First-principles data

AMSET (on r²SCAN's bands) predicts that rhombohedral Mg3O6Te (R-3) (wavelength: 213, thickness: 1200, diameter: 40, bias: 3, gap: HSE06, bands: semilocal, electron mobility: 36) (remark: with an input set by hand) has a mobility μ_p of holes in the photodiode material of 3.8 cm² V⁻¹ s⁻¹.

r2SCAN predicts that orthorhombic LiN2Nb (Pnma) has a modulus of rigidity of 63 GPa and an elastic modulus (E) of 160 GPa.

HSE06 predicts that B20 RuGe (P213) has a lattice thermal conductivity κ_a at room temperature (Boltzmann transport, HSE06 hybrid functional) of 11.70 W/(m K), a κ_L along b at room temperature (BTE, HSE06) of 11.70 W/(m K), a lattice part of the thermal conductivity parallel to c at room temperature (Boltzmann transport theory, HSE06 hybrid DFT) of 11.70 W/(m K), a thermal-conductivity-weighted median phonon mean free path at room temperature from HSE06 BTE calculations of 40.7 nm, a mean phonon thermal conductivity κ_ph at room temperature for isotopically pure material (Boltzmann transport, HSE06) of 12.42 W/(m K) and a τ_4ph⁻¹/τ_tot⁻¹ for heat-carrying phonons at room temperature (HSE06, Boltzmann equation) of 3.0 %.

r²SCAN+rVV10 gives tetragonal BaBi2Pb2 (I4/mmm) a current spin polarization P (majority minus minority) of 0.00 %, a root mean square Fermi velocity of 6.87 10⁵ m/s, a lowest intraband plasma frequency over all polarization directions of 3.56 eV, a resistivity × mean free path (ρλ) of 21.2 10⁻¹⁶ Ω m², a ρ_0λ along the optimal transport axis of 17.0 10⁻¹⁶ Ω m² and a worst-axis ρλ product of 24.1 10⁻¹⁶ Ω m².

HSE06 predicts that rhombohedral BeP2Rb4 (R-3m) has a valence band complexity factor N_v*K* from HSE06 of 2.9, a hole mass m_h along the lowest-mass direction with the HSE06 hybrid functional of 2.28 m_0, a largest eigenvalue of the HSE06 hole effective mass tensor of 3.37 m_0, a minimum same-k energy spacing between the topmost valence band and the next near the valence band maximum in HSE06 of 0.18 eV, an assured hole complexity factor calculated with the HSE06 hybrid functional of 2.9 and an assured DOS mass m_d* for holes from HSE06 of 5.19 m_0.

perturbation theory (r²SCAN) predicts that triclinic Cu2GeS3TeZn (P1) (temperature: 900, bands: hse06, carriers: electrons, doping: 19) has a high-frequency dielectric constant used as input to AMSET of 9.7.

r²SCAN+U predicts that monoclinic FeGe2LiO6 (C2/c) has a modulus of rigidity of 52 GPa and an elastic modulus (E) of 132 GPa.

r²SCAN+U predicts that rhombohedral AlC2LiO6 (R-3) has a volume of 8.7 Å³ per atom.

r2SCAN gives Hg3BeTe4 (P-43m) a computed band gap of 0.47 eV.

r²SCAN+rVV10 gives tetragonal Al2AsP (P-4m2) a theoretical density of 3.08 g cm⁻³, a decomposition energy (negative if stable) of 6 meV atom⁻¹ and a cohesive energy (E_coh) of 4.19 eV atom⁻¹.

r²SCAN, with independent particles gives orthorhombic Er2GeNi (Amm2) an Im(ñ) of the film at 193 nm of 1.96, an optical constant n of the film at a wavelength of 193 nm of 1.57 and a thickness for OD 3 at 193 nm of 55 nm.

r2SCAN predicts that tetragonal LaSiTc (P4/nmm) has a magnetic moment per atom of 0.00 Bohr magnetons per atom.

r2SCAN gives trigonal As2CaO6 (P-31m) a ΔE_f of -1.93 eV atom⁻¹.

r2SCAN gives orthorhombic CuSc3(121) surface (Pnma) an E_surf of 1.51 J/m2.

strained cells' levels (r²SCAN, without spin-orbit coupling) gives Cd3Te2S (Cmc21) (temperature: 900, bands: hse06, carriers: electrons, doping: 19) a CBM deformation potential E_def of 5.0 eV.

r²SCAN+rVV10 predicts that Mg2CdS3 (Fdd2) (remark: without LO-TO splitting) has a highest-frequency Γ mode without LO–TO splitting of 388 cm-1.

r²SCANh gives tetragonal GaInSe4Zn (I-4) (remark: without LO-TO splitting) a highest-frequency Γ mode without LO–TO splitting of 252 cm-1.

r2SCAN predicts that tetragonal MoO6Rh2 (P4_2/mnm) (remark: only rough, in a semimetal) has a ratio of the two largest principal plasma energies (smaller/larger) of 0.89.

r2SCAN gives Pr2Cu2Ge3 (Cmcm) (remark: 4f moments left out) a magnetic moment per atom of 0.00 Bohr magnetons per atom.

a symmetry test for piezoelectricity predicts that monoclinic Gd2Mo3O12 (C2/c) has a maximum energy harvesting figure of merit e31,f²/ε of 0.0 GPa, a hydrostatic charge constant (d_h) of 0.0 pC/N, a largest shear component of the piezoelectric tensor d_ij of 0.0 pC/N and a largest squared coupling factor of the thickness-shear mode of 0.0 %.

vdW-DF-cx gives orthorhombic As2Hf (Pnma) a ΔE_f of -0.82 eV atom⁻¹.

r²SCAN+rVV10 gives cubic MgTe4Zn3 (P-43m) a magnetic moment per atom of 0.00 Bohr magnetons per atom.

r2SCAN gives rhombohedral Ac2S3 (R-3c) a ΔE_f of -2.46 eV atom⁻¹.

r²SCAN+rVV10 gives monoclinic LiO12P4Y (C2/c) a volume of 12.2 Å³ per atom.

r2SCAN gives rhombohedral As3O3S (R-3) a theoretical density of 4.12 g cm⁻³, a decomposition energy (negative if stable) of 325 meV atom⁻¹, a cohesive energy (E_coh) of 3.50 eV atom⁻¹ and a N(E_F) of 0.28 per eV per atom.

r2SCAN predicts that the (100) surface of Cr5Se6S2 (C2/m) has an E_surf of 0.58 J/m2.

r2SCAN gives tetragonal MnO4Pd (I4_1md) a magnetic moment per atom of 0.00 Bohr magnetons per atom.

r2SCAN gives Ni3S2 (R32) a computed band gap of 0.00 eV. In experiments on Ni3S2 (R32), the band gap is 0 eV (a metal, no gap).

r²SCAN+rVV10 gives K2Cu2Te5 (Cmcm) a theoretical density of 5.37 g cm⁻³, a decomposition energy (negative if stable) of 7 meV atom⁻¹, a cohesive energy (E_coh) of 3.02 eV atom⁻¹ and a N(E_F) of 0.07 per eV per atom.

r²SCAN+rVV10 predicts that orthorhombic CaSnSr (Pnma) has a modulus of rigidity of 22 GPa and an elastic modulus (E) of 54 GPa.

r²SCAN+rVV10 gives the (610) surface of P2S3 (Pnma) an E_surf of 0.01 J/m2.

r2SCAN predicts that cubic W2Zr (Fd-3m) has a modulus of rigidity of 92 GPa and an elastic modulus (E) of 243 GPa.